Computed values

According to GGA-PBE, CsFeCrO4 (space group P31c) has an atomic volume of 18.8 Å³ per atom.
According to r²SCAN, KCu(CN)₂ (space group C2/m) has an atomic volume of 20.7 Å³ per atom.
At the r2SCAN+rVV10 level, KBaBi (space group P-62m) shows an atomic volume of 42.0 Å³ per atom.
At the r²SCAN level, Mn₅(SO₄)₆ (space group P-1) shows an atomic volume of 13.0 Å³ per atom.
At the r²SCAN level, KTl (space group P-62m) shows an atomic volume of 45.1 Å³ per atom.
At the GGA-PBE level, Rb₂FeCl₆ (space group I4/mmm) shows an atomic volume of 28.6 Å³ per atom.
According to GGA-PBE, CeAsS (space group P4/nmm) has an atomic volume of 22.0 Å³ per atom.
At the r2SCAN+rVV10 level, IrSBr (space group Pmmn) shows an atomic volume of 21.9 Å³ per atom.
At the r²SCAN level, Be4AlPS4 (space group I-4) shows an atomic volume of 15.7 Å³ per atom.
According to r2SCAN+rVV10, CuHg₂Te₂I (space group Cmc2₁) has an atomic volume of 32.4 Å³ per atom.
According to r²SCAN, YGa (space group Cmcm) has an atomic volume of 23.9 Å³ per atom. In experiments on it, the volume is 23.79 Å³/atom (diffraction).
According to r2SCAN+rVV10, Sr₂AgSb (space group Fm-3m) has an atomic volume of 30.6 Å³ per atom.
At the r²SCAN level, TlVO3 (space group Pnma) shows an atomic volume of 18.4 Å³ per atom.
At the r2SCAN+U level, CoGeO₃ (space group Cmmm) shows an atomic volume of 9.8 Å³ per atom. In experiments on CoGeO3 (C2/c), the volume is 11.11 Å³/atom (diffraction).
At the r2SCAN+rVV10 level, Bi(OH)F₂ (space group P2₁2₁2₁) shows an atomic volume of 11.8 Å³ per atom.
At the GGA-PBE level, arsenopyrite-type RhSb₂ shows an atomic volume of 22.6 Å³ per atom. Measurements on RhSb2 (P21/c) find a volume of 21.58 Å³/atom (diffraction).